Calculated properties

At the PET-OMat-S (machine-learned potential) level, BaLiSbICl5 (space group P1) (remark: without LO-TO splitting) shows a highest Γ-point phonon frequency of 242 cm-1.

At the PET-OMat-S (machine-learned potential) level, LiCs5SbAs (space group R3m) shows a formation energy from the elements of -0.38 eV/atom.

At the PET-OMat-S (machine-learned potential) level, Al5NiWTi (space group P2) shows a Hill shear modulus of 77.83 GPa, an E_VRH of 195.2 GPa, a Hill-averaged Poisson ratio of 0.254, a longitudinal wave velocity of the polycrystalline aggregate of 6.284 km/s, a transverse sound velocity vt of the polycrystalline aggregate of 3.608 km/s and a Debye temperature from elastic wave velocities of 486.3 K.

At the MACE-MPA-0 (machine-learned potential) level, CuIr4 (space group I4/m) shows an elastic constant C44 of 165.5 GPa, a Hill-averaged Poisson ratio of 0.320, a longitudinal wave velocity of the polycrystalline aggregate of 5.164 km/s, a transverse sound velocity vt of the polycrystalline aggregate of 2.655 km/s and a Debye temperature from elastic wave velocities of 367.7 K.

According to r2SCAN, PtPb4Se2Te3 (space group I4mm) has a formation energy from the elements of -0.38 eV/atom.

At the TM level, SnCd2GeAs4 (space group Aem2) (remark: doubtful: it includes the strain energy of another functional's geometry) shows an energy difference ΔE with respect to the I-42m ordered configuration of -3.610 meV per atom.

According to optB86b-vdW, InCuAu2 (space group I4/mmm) has an average DOS within approximately ±0.2 eV of the Fermi level of 0.285 states/eV per atom and a mean Fermi speed of 13.06 10⁵ m/s.

At the HSEsol level, PdNiY2As2 (space group Pmc21) (under uniaxial strain of +1.6% in the [010] direction) shows a calculated bandgap energy of 0.00 eV.

At the MACE-MPA-0 (machine-learned potential) level, PdK2Te2 (space group Cmc21) shows a volume of 34.8 Å³/atom.

According to PET-OMat-S (machine-learned potential), Ni3PtFe (space group Imm2) has a formation energy from the elements of -0.09 eV/atom.

In experiments on BaSrTi2O6 (alloy, Pm-3m), the smallest direct gap is 3.96 eV (film, optical transmittance). According to evGW0@r²SCAN, BaSrTi2O6 (BST50) (space group Pmm2) has a calculated minimum direct band gap of 4.465 eV.

At the RPA@r²SCAN level, PtCoRuV (space group Pmmm) shows a formation energy from the elements of -0.29 eV/atom.

According to EAM (force field), Ni3Pd3Fe2 (space group Pm) has a min. optical phonon freq. at Γ (imag. as negative) of 33.20 cm-1.

At the GW (G0W0 from r²SCAN) level, Al2In3PSb4 (space group C2) shows a calculated bandgap energy of 1.25 eV.

At the PBEsol level, FePrSi (space group P4/nmm) shows an average DOS within approximately ±0.2 eV of the Fermi level of 4.309 states/eV per atom.

According to MS-B86bl, InTe2 (space group Cmcm) (remark: doubtful: it includes the strain energy of another functional's geometry) has a formation energy from the elements of -0.17 eV/atom.

According to PBEsol, B5Al2As3Sb4 (space group R3m) has a volume of 18.2 Å³/atom.

According to r2SCAN, ZnSn2PbS4 (space group P2/m) has a volume of 23.0 Å³/atom.

According to GW (G0W0 from r²SCAN), ordered Ge0.25Si0.75O2 (space group Cmmm) (in the unit cell of SnSi3O8) has a calculated minimum direct band gap of 5.551 eV.

At the MS1 level, GaPd2Mg (space group Fm-3m) shows a formation energy from the elements of -0.77 eV/atom.

According to SevenNet-l3i5+D3(BJ) (machine-learned potential), Sn3HfO8 (space group C222) has a bulk elastic modulus of 155 GPa.

According to HSE06, Al3In3P4As2 (space group P3m1) (ε_biax = +1% in the (0001) plane) has an average electron effective mass of 0.12 m0.

At the BEEF-vdW level, γ-molybdenum monocarbide (space group P-6m2) (under uniaxial strain of +2% in the [1-100] direction) shows an average DOS within approximately ±0.2 eV of the Fermi level of 0.224 states/eV per atom, a mean Fermi speed of 5.428 10⁵ m/s, an E_strained − E_unstrained of 7.017 meV per atom and a σ_uniaxial (tensile > 0) of 10.49 GPa.

According to MACE-MPA-0 (machine-learned potential), InAgIrMg (space group P-42m) has a transverse sound velocity vt of the polycrystalline aggregate of 1.677 km/s and a Debye temperature from elastic wave velocities of 217.3 K.